[r2SCAN] Cu3GeO4 (R3m): calculated band gap = 0.00 eV
[HSE06] HfTe2O8 (P21): calculated band gap = 3.05 eV
[HSE06] ZrAlO2N (P6_3/mmc, no. 194): calculated band gap = 3.57 eV
[r2SCAN+rVV10] MgP2 (P4_12_12, no. 92): calculated band gap = 1.60 eV
[r2SCAN+U] Cr2Y2O7 (I4_1/a, no. 88): calculated band gap = 0.44 eV
[HSE06] AuS (gold monosulfide) (P2_1/c, no. 14): calculated band gap = 0.82 eV
[DD-r2SCANH with spin-orbit coupling] Ga3LiAs2Se2 (P-4m2, no. 115): calculated band gap = 1.83 eV
[DD-r2SCANH with spin-orbit coupling] rock salt rubidium hydride (Fm-3m, no. 225): calculated band gap = 5.61 eV; vs experiment: optical gap 4.91 eV (at an unstated temperature, by optical transmission)
[r2SCAN] Ta2N (ditantalum nitride) (P6_3/mmc, no. 194): calculated band gap = 0.00 eV; vs experiment: Ta2N (phase not stated): band gap 0 eV (metallic, no gap)
[HSE06] NaLiTe6 (P3m1): calculated band gap = 0.00 eV
[HSE06] Li2CuVS4 (I-42m): calculated band gap = 1.32 eV
[HSE06] SnInI3 (Pnma, no. 62): calculated band gap = 1.54 eV
[r2SCAN+U] Fe4TlLiO8 (F-43m, no. 216): calculated band gap = 1.32 eV
[HSE06] NiHfSi (Pnma, no. 62): calculated band gap = 0.00 eV
[optB88-vdW] Bi2GeTe4 (R-3m): calculated band gap = 0.58 eV; vs experiment: band gap 0.2 eV (0 K)
[HSE06] BP (boron phosphide) (P6_3mc, no. 186): calculated band gap = 2.04 eV; vs experiment: BP (F-43m): band gap 2.0 eV (298 K)